DFT results

Within PET-MAD-S 1.6 (machine-learned potential), Ba2LaTaO6 [P21/c] is found to have a volume per atom of 16.2 Å3/atom.
Within rVV10, C6H6N2O4S [Cc] (at 1.5 GPa) is found to have a volume per atom of 9.4 Å3/atom. In the lab, C6H6N2O4S (Cc) at ambient pressure shows a volume of 10.65 Å³/atom (291 K, diffraction).
Ni3CoSiGe [P3m1] (P = 3 GPa) was studied in DFT (PBEsol), where its volume per atom equals 10.8 Å3/atom.
SnAl4GeTe2 [I-4] (uniaxial strain ∥ [110]: +2.4%) was studied in HSE06 hybrid DFT, where its volume per atom equals 28.8 Å3/atom.